With LDA, we obtain for alpha-GeTe (space group R3m) (-2% biaxial strain in the (0001) plane) an energy difference ΔE with respect to the unstrained lattice of 7.302 meV atom⁻¹ and a half-trace of the in-plane stress tensor (compression negative) of -2.284 GPa.
Calculations on Al4BaGe4Zr (space group #10) (-1.5% biaxial strain in the (001) plane) with PBEsol yield a density of states within about 0.2 eV of the Fermi energy of 0.400 states/eV per atom.
With vdW-DF, we obtain for NbV (space group #11) a transverse acoustic velocity v_T in polycrystalline form of 1.819 km/s and a θ_D^el of 242.0 K. In experiments on Nb0.5V0.5 (alloy, Im-3m), the Debye temperature is 305 K (calorimetric).
With PBE, we obtain for K2TaNbO6 (space group Fm-3m) a calculated lowest direct bandgap of 1.819 eV.
Calculations on CdO3Sn (space group #155) with MACE-MPA-0 (machine-learned potential) yield a min. optical phonon freq. at Γ (imag. as negative) of 75.02 cm⁻¹.
With LDA, we obtain for TiMoCo4 (space group F-43m) (+1% uniaxial strain along [111]) a calculated VBM–CBM gap of 0.0 eV.
Calculations on BInN2 (space group #156) with PBEsol yield an E_f of 0.1 eV atom⁻¹.
Calculations on Cl6Cs2WZr (space group #164) with PBE yield an electron effective mass m* of 0.08 m0.
With r2SCAN, we obtain for wurtzite AlAs (space group #186) a C13 of 35.34 GPa, a C33 of 162.6 GPa, a C44 of 36.09 GPa, a Hill-averaged Poisson ratio of 0.259, an empirically estimated Vickers hardness of 6.648 GPa and a longitudinal sound speed in the polycrystalline material of 6.046 km/s. Measurements on AlAs (F-43m) find a Knoop hardness of 5 GPa and a longitudinal speed of sound of 5.7 km/s (approximate, derived from GaAs/AlAs superlattice line frequencies with elastic model, along growth axis, Raman folded acoustic phonons). Measurements on AlAs (zincblende, F-43m) find a Poisson's ratio of 0.3.
With LAK, we obtain for CrOsHgZn (space group P4mm) (at 8 GPa) a net magnetization of 0.8 μB/atom.
With LDA, we obtain for BiO6Pb2Ta (space group #225) an E_f of -2.0 eV atom⁻¹.
Calculations on ordered Ba0.5Sr0.5TiO3 (space group #6) (-3% uniaxial strain along [100]) with PBE yield a longest Ti–X distance (X = first-shell neighbor) of 2.390 Å and a mean strain normal to the load axis of 1.381 %.
With PBE+D3(BJ), we obtain for ordered Al0.5Ga0.5N (space group #187) a calculated VBM–CBM gap of 1.6 eV.
Calculations on Ca2ClN (space group #166) (-3% uniaxial strain along [0001]) with PBEsol yield an energy difference ΔE with respect to the unstrained lattice of 5.349 meV atom⁻¹ and an axial stress under uniaxial loading (tensile positive) of -3.071 GPa.
With HSE06@PBE, we obtain for Al2Ga3InP6 (space group #8) (+2.4% biaxial strain in the (100) plane, other dimensions held) a calculated lowest direct bandgap of 1.821 eV.
With PET-OMAD-S (machine-learned potential), we obtain for Al2BP3 (space group C2221) (C2221 order) an E_f of -0.4 eV atom⁻¹.
With PET-OMAD-S (machine-learned potential), we obtain for 2H-CuO2Y (space group #194) (at 3 GPa) a V/N of 15 Å^3/atom.
Calculations on CMoNZr (space group #123) with r2SCAN yield a θ_D^el of 687.7 K.
Calculations on Mg2PdZn (space group #123) with revPBE yield a V/N of 17 Å^3/atom.
Calculations on ordered W0.5Mo0.5Co3 (space group #187) (+0.5% biaxial strain in the (0001) plane) with PBEsol yield a unit cell dimension a of 5.076 Å, a lattice parameter c of 4.032 Å, a mass density of 11.69 g/cm^3, a mean nearest-neighbour distance of 2.477 Å, a shortest W–neighbor distance in the first coordination shell of 2.520 Å and a longest W–X distance (X = first-shell neighbor) of 2.538 Å.
Calculations on AsLi2NPb (space group #123) (+0.5% biaxial strain in the (001) plane) with PBE yield a min. optical phonon freq. at Γ (imag. as negative) of -26.75 cm⁻¹.
With LDA, we obtain for ordered In0.5Al0.5P (space group #115) (+0.8% biaxial strain in the (001) plane) a V/N of 22 Å^3/atom.
With vdW-DF-C09, we obtain for I2N2Pd3Y (space group #9) (-3% biaxial strain in the (001) plane) a density of states within about 0.4 eV of the Fermi energy of 0.433 states/eV per atom.
Calculations on NaMo6Se8 (space group R-3) with r2SCAN+rVV10 yield a V/N of 21 Å^3/atom. Measurements on it find a volume of 20.66 Å³/atom (300 K, diffraction).
With LDA, we obtain for ordered PbS0.5Te0.5 (space group #129) (at 4.5 GPa) (remark: doubtful: the gap is so narrow that the bands may be crossed or inverted) a calculated VBM–CBM gap of 0.1 eV.
Calculations on C2K2Pt (space group #164) with r2SCAN yield an E_f of -0.2 eV atom⁻¹.
With MS2, we obtain for B4Mn (space group #58) (no spin) a density of states within about 0.4 eV of the Fermi energy of 0.310 states/eV per atom.
With PBE, we obtain for EuSi2 (space group I41/amd) a maximum local spin moment of 6.468 Bohr magnetons.
Calculations on body-centered cubic Nb (at 10 GPa) with PBEsol yield a density of states within about 0.2 eV of the Fermi energy of 1.412 states/eV per atom, a mean Fermi speed of 5.968 10⁵ m/s and a m.p. of 3047 K. Experiment gives Nb (Im-3m) at ambient pressure a melting point of 2468 °C (annealed).
Calculations on HfSiCN (space group R3m) with LDA (remark: doubtful: it includes the strain energy of another functional's geometry) yield an E_f of -0.7 eV atom⁻¹.
With PBEsol, we obtain for InScMn2O6 (space group P-3m1) (no spin) a unit cell dimension a of 3.190 Å, a lattice parameter c of 12.15 Å, a mass density of 5.667 g/cm^3 and a mean nearest-neighbour distance of 1.950 Å.
Calculations on Y5Co2Sb (space group I4/mcm) with PBE yield a unit cell dimension a of 7.615 Å and a lattice parameter c of 13.42 Å.